With PET-OMat-S+D3(BJ) (machine-learned potential), we obtain for BiSbSeTe₂ (P2/m) a volume of 30.7 Å³ per atom.
Calculations on the (010) surface of RbBSe₃ (P2₁/c) (film thickness 18.4 Å) with HSE06@PBE yield a calculated smallest direct gap of 2.717 eV.
With hybrid DFT (HSE06), we obtain for the (100) surface of InGaAlAs₃ (Imm2) (film thickness 8.3 Å) an ionization potential of 5.42 eV.
With DFT-PBEsol, we obtain for Al₃GaO₆ (Cm) a mean distance from Ga to its 4 nearest neighbours of 1.957 Å and a mean distance from Al to its 4 nearest neighbours of 1.818 Å.
With SevenNet-0 (machine-learned potential), we obtain for the (100) surface of cementite (Fe₃C) (Pnma) (film thickness 12.5 Å) a surface energy of 2.88 J/m².
With DFT-PBE, we obtain for neutral V_{Zr} (4-fold site) in HfZr₂TiO₈ (I-4) (simulation box of 24 atoms) a mean outward shift of the defect site's first shell of neighbours of 0.309 Å and a largest shift of a host atom of 0.393 Å.
With PBE+D3(BJ), we obtain for the (100) surface of Al₃P₂As (Imm2) (film thickness 3.9 Å) a calculated band gap of 2.20 eV.
With DFT (LDA), we obtain for the (010) surface of SrCaH4 (Pmc21) (6.9 Å film) an ionization potential of 4.17 eV.
With DFT (LDA), we obtain for the (11-20) surface of CdHgSe₂ (P3m1) (film thickness 4.3 Å) an ionization potential of 5.79 eV.
Calculations on In₃Ga₉TeSe₂S₉ (P31m) with PBE+D3(BJ) yield a calculated band gap of 1.02 eV.
Calculations on a neutral Cu-on-Li antisite (site 2 of 2) in Li2CuMoWO8 (P1) (26-atom cell) with DFT-PBE yield a calculated widest gap near the Fermi level of 1.063 eV and a calculated gap between filled and empty levels of 0.000 eV.
With revPBE+D3(BJ), we obtain for SrCaPCl (P4/mmm) a mean electron mass of 0.26 electron masses.
When CuAl2 (I4/mcm) is measured, the volume is 14.96 Å³/atom (diffraction). Calculations on CuAl₂ (Cmmm) with DFT-PBEsol yield a volume of 14.3 Å³ per atom.
With DFT (LDA), we obtain for the (11-20) surface of CoPd (R-3m) (film thickness 6.7 Å) (remark: doubtful: it includes the strain energy of another functional's geometry) a surface energy of 2.46 J/m².
Calculations on Co_{Pd} in cubic PdSe₂ (with 25% cobalt) with vdW-DF2 yield a density of states within about 0.4 eV of the Fermi level of 0.700 states/eV per atom.
Calculations on the (100) surface of C49 TiSi₂ (film thickness 3.5 Å) with RPBE (remark: doubtful: it includes the strain energy of another functional's geometry) yield a surface energy of 1.92 J/m².
As measured, CaMgSi2O6 (diopside, C2/c) has a formation enthalpy of -3200.6 kJ/mol (298 K, assessed for consistency with phase equilibria). With MACE-MPA-0 (machine-learned potential), we obtain for CaMgSi₂O₆ (R-3) an energy of formation of -2.92 eV per atom.
As measured, InAs (F-43m) has a surface energy of 0.43 J/m² (single crystal, (110) face, indentation). With DFT (LDA), we obtain for the (10-10) surface of WZ InAs (film thickness 7.5 Å) (remark: doubtful: it includes the strain energy of another functional's geometry) a surface energy of 0.53 J/m².
Calculations on Sn_{Al} (next to 3 As and 1 P) in Al₂PAs (P3m1) (1 out of 18) with DFT-PBEsol yield a substitution energy of 1.71 eV.
As measured, Si3N4 (amorphous) has a band gap of 5.0 eV (stoichiometric). Calculations on willemite-II Si3N4 (I-43d) with HSE06@PBE yield a calculated widest gap near the Fermi level of 5.487 eV and a calculated gap between filled and empty levels of 5.487 eV.
With DFT-PBE, we obtain for a (110) surface slab of W (with a thickness of about 11 Å) a density of states within about 0.2 eV of the Fermi level of 0.687 states/eV per atom.
With DFT (r2SCAN), we obtain for the (11-20) surface of Ag₂F (P-3m1) (film thickness 7.2 Å) a density of states within about 0.2 eV of the Fermi level of 0.130 states/eV per atom.
Calculations on BaTaO₃ (Pm-3m) with DFT-PBEsol yield a lattice constant a of 4.083 Å, a density of 8.936 g/cm³, a mean distance to the nearest neighbour of 2.211 Å and a mean distance from Ta to its 6 nearest neighbours of 2.041 Å.
Calculations on the (100) surface of TiAl3-type NbGa₃ (film thickness 9.4 Å) with DFT-PBEsol yield a density of states within about 0.2 eV of the Fermi level of 0.470 states/eV per atom.
Calculations on a free-standing 2D crystal of Sb₂SeTe₂ (R3m) (2L) with PBE+D3 (remark: doubtful) yield an ionization potential of 5.07 eV.
Calculations on SrCa₂F₆ (Immm) with DFT-PBE (remark: doubtful) yield a hole mass (harmonic mean over directions) of 2.189 m_e.
Experimentally, CoSi (P213) has a work function of 4.87 eV (polycrystal). Calculations on the (001) surface of B20 CoSi (P2₁3) (film thickness 8.8 Å) with DFT-PBE yield a work function of 4.50 eV.
Calculations on HfMn₃Fe₃Si₄Ge₂ (P1) with DFT (LDA) (remark: not the ground state; doubtful: it includes the strain energy of another functional's geometry) yield an energy of formation of -0.50 eV per atom.
Calculations on ZnHgSSe (P3m1) with PBE+D3(BJ) yield a volume of 24.9 Å³ per atom.
Experimentally, bulk CdSe (sphalerite, F-43m) has a band gap of 1.7 eV (300 K, direct). With DFT (r2SCAN), we obtain for the (110) surface of zinc-blende CdSe (F-43m) (film thickness 10.9 Å) a calculated smallest direct gap of 1.641 eV.
With DFT (LDA), we obtain for Sb_{S} in tungstenite (WS₂) (P6₃/mmc) (+2.4% (0001) epitaxial strain, dopant fraction 1/16) (remark: doubtful: it includes the strain energy of another functional's geometry) a substitution energy of 2.64 eV.
In the lab, bulk Ta2Co (C16, I4/mcm) shows a band gap of 0 eV (a metal, no gap). Calculations on the (101) surface of Ta2Co (I4/mcm) (5.8 Å film) with DFT (r2SCAN) yield a calculated band gap of 0.00 eV.